Computed values

We ran r2SCAN+rVV10 on MgTeS3 in R3c and found that its hydrostatic piezoelectric charge coefficient is 26.8 pC/N, its minimum principal piezoelectric strain coefficient for a field along the polar axis is -11.7 pC/N, its largest shear piezoelectric strain constant is 48.6 pC/N and its largest squared coupling factor of the thickness-shear mode is 15.8 %.
We ran r2SCAN+rVV10 on RuIn₂ in Fddd and found that its K0 is 137 GPa.
We ran HSE06 on AsP₇ in P3m1 and found that its E_f is 0.03 eV/atom.
When MgZnSc₆Ti₈N₁₆ in P222 is calculated with r2SCAN, from the optical spectrum, the ωp,intra is 4.20 eV.
When SrHg3Ti4O12 in R-3 (gap: HSE06, wavelength: 450, thickness: 500) is calculated with an independent-particle absorption spectrum (r2SCAN, shifted to HSE06's gap), the computed energy of the absorption threshold above the fundamental gap is 0.16 eV, the refractive index n (λ = 450 nm) is 2.66 and the refractive-index anisotropy at 450 nm is 0.011.
When CaNd₂NS₂ in P3̄m1 is calculated with r²SCAN, the V/N is 21.0 Å^3/atom.
Experiment gives HfO2 (amorphous) a band gap of 5.7 eV (electron energy loss spectroscopy). When HfO2 in C2/m is calculated with G0W0 with the Bethe-Salpeter equation (from r2SCAN), the computed G0W0+BSE optical gap is 5.85 eV, the energy of the lowest-lying direct excitonic state at the G₀W₀+BSE level is 5.85 eV and the computed electron–hole binding energy counted in the optical gap E_opt is 0.63 eV.
We ran r2SCAN+rVV10 on PbBi3 in C2/m and found that its signed spin polarisation of the current (majority +, minority −) is 0.00 %, its root-mean-square Fermi speed ⟨v_F²⟩^(1/2) is 5.25 10⁵ m/s, its lowest plasma frequency ωp along any direction is 1.94 eV, its resistivity–MFP product is 59.0 10⁻¹⁶ Ω m², its minimum ρλ over the transport axes is 53.1 10⁻¹⁶ Ω m² and its ρλ figure of merit along the least favorable axis is 71.2 10⁻¹⁶ Ω m².
We ran the Boltzmann equation for a metal (r2SCAN, scaled by Ziman's formula, with PBEsol's spin-orbit correction) on MgHf2ZrN4 in I4/mmm (spin-orbit: if heavy) and found that its r2SCAN Ziman electron-phonon resistivity at 77 K, SOC-corrected where applicable is 2.07 uOhm cm.
When SrMgBeAl2N4 in P2/m is calculated with HSE06, the computed min. direct gap is 3.92 eV, the density is 3.84 g/cm³ and the energy above the lowest-energy combination of other phases is 58 meV/atom.
In experiments on Pb2CoTeO6 (Fm-3m), the volume is 12.82 Å³/atom (diffraction). When Pb2CoTeO6 in P21/c is calculated with r2SCAN+U, the V/N is 12.9 Å^3/atom.
Measurements on MoSe2 (P63/mmc) find a bulk modulus of 45.7 GPa. We ran r2SCAN+rVV10 on 3R-MoSe2 in R3m and found that its K0 is 50 GPa.
When SrLaNiO₄ in I4mm is calculated with r²SCAN, the V/N is 12.9 Å^3/atom.
When half-Heusler YNiBi is calculated with HSE06, the computed band gap Eg is 0.31 eV.
We ran r²SCAN on the (21-30) surface of Sr2AlRhO6 in P63mc and found that its surface formation energy is 1.07 J/m2.
When YPdSi₂ in Cmcm is calculated with r2SCAN+rVV10, the ħω_p,a is 3.86 eV, the plasma frequency along the b axis is 4.28 eV, the plasma frequency ωp along c is 4.12 eV and the max. eigenvalue of the ωp tensor is 4.28 eV.
When WMo₂Se₂S₄ in Cmcm is calculated with a model fitted to full electron-phonon transport (PBEsol, on bands fitted to HSE06's), the optimised power factor S²σ for hole doping (directional mean, model calibrated on full matrix elements) is 33 μW/(cm K²).
When RbHg₂GaO₄ in P4₂/n is calculated with r2SCANh, the computed min. direct gap is 3.28 eV, the density is 5.62 g/cm³ and the energy above the lowest-energy combination of other phases is 167 meV/atom.
We ran r2SCAN+rVV10 on KAlTaN₃ in Cc and found that its K0 is 143 GPa.
When IrPTe in R3 is calculated with HSE06, the computed min. direct gap is 2.22 eV, the density is 10.60 g/cm³ and the energy above the lowest-energy combination of other phases is -22 meV/atom.
When Hf₃ZrNb₂Al₂ in P6̄m2 is calculated with r²SCAN, the density is 9.23 g/cm³, the energy above the lowest-energy combination of other phases is 145 meV/atom, the atomisation energy per atom is 5.74 eV/atom and the DOS(EF) is 0.77 per eV per atom.
When AuGaTe2 in Ibam is calculated with HSE06, the computed min. direct gap is 1.22 eV, the density is 6.73 g/cm³ and the energy above the lowest-energy combination of other phases is -30 meV/atom.
We ran r²SCAN on calcium bichromate in P2₁ and found that its E_f is -2.15 eV/atom.
We ran r2SCAN+U on LTT La₂NiO₄ and found that its magnetic moment per atom is 0.00 μB per atom.
When ScMnCo₂Si₂(101̄) in P2₁/m is calculated with r²SCAN, the workfunction is 3.77 eV.
When lithium metavanadate in R3c is calculated with r²SCAN, the maximum thickness-extensional electromechanical coupling k_t² is 38.9 %, the maximum longitudinal piezoelectric strain coefficient is 92.2 pC/N, the maximum longitudinal piezoelectric stress coefficient is 3.74 C/m2, the max. clamped-film piezoelectric constant e31,f is 6.16 C/m2, the highest longitudinal piezoelectric g constant is 166.0 mV m/N and the max. harvester FoM e31,f²/ε is 77.6 GPa.
We ran r²SCAN on LaMg₁₁Zn in C2/m and found that its V/N is 23.1 Å^3/atom.
We ran r²SCAN on Mg2PbN in R-3m and found that its elastic shear modulus is 28 GPa and its E-modulus is 73 GPa.
In experiments on SbOF (Pnma), the volume is 16.62 Å³/atom (diffraction). When L-antimony(III) oxide fluoride is calculated with r²SCAN, the V/N is 16.9 Å^3/atom.
We ran r²SCAN on the (121) surface of TmFe4Si2 in Pnnm and found that its workfunction is 4.18 eV.
We ran r²SCAN on Ga4SnO8 in C2/m and found that its density is 5.81 g/cm³, its energy above the lowest-energy combination of other phases is 10 meV/atom and its atomisation energy per atom is 4.90 eV/atom.
We ran r²SCAN on Cd₂Si₃Se₆S₂ in P2 and found that its elastic shear modulus is 17 GPa and its E-modulus is 43 GPa.